1. Ag₂VPO₆ (C2/m), biaxial ε∥ = +1%, (100) plane: RS-DDH calculated direct band gap 3.859 eV
2. C₈H₆S₂ (P2₁/c), +2.4% shear deformation between [001] and [010]: HSE06+D3(BJ) calculated direct band gap 3.488 eV, E(ε) − E(0) 0.140 meV atom⁻¹, shear stress τ 0.144 GPa
3. RbCaSbCl₆ (P312): DFT-HSE06 calculated direct band gap 4.467 eV
4. BaCrO4 (I41/a), at 2.5 GPa: B1WC calculated direct band gap 4.108 eV [expt.: BaCrO4 (Pnma) at ambient pressure: band gap = 2.6 eV]
5. ordered W₀.₇₅Mo₀.₂₅O₃ (I4mm): PBE0 calculated direct band gap 2.141 eV, median optical transition energy E_med 6.636 eV
6. C2H5NO2 (P1), at 4 GPa: HSE06+D3(BJ) calculated direct band gap 6.965 eV
7. C₃₂H₁₆O₆ (P2₁/c), 1 GPa: M06-SX calculated direct band gap 1.720 eV
8. ordered Cd₀.₅Zn₀.₅Te (Pna2₁), uniaxial strain ∥ [001]: -3.6%: mBJ calculated direct band gap 2.031 eV
9. Sb₂Se₂Te (R-3m), uniaxial strain ∥ [11-20]: +2%: HSE06+D3 calculated direct band gap 0.827 eV, E(ε) − E(0) 2.407 meV atom⁻¹, uniaxial stress (+ tensile, − compressive) 1.246 GPa
10. YGeTaO₆ (P312): DFT-HSE06 calculated direct band gap 5.207 eV, harmonic mean of the directional hole effective masses 2.019 mₑ, median optical transition energy E_med 10.81 eV
11. ordered ZrPtS₁.₅Se₂.₅ (Pm): r2SCAN+rVV10 calculated direct band gap 0.385 eV
12. tetradymite-type Sb₂SeTe₂: HSE06+D3(BJ) calculated direct band gap 0.297 eV [expt.: band gap = 0.34 eV (296 K, optical transmission)]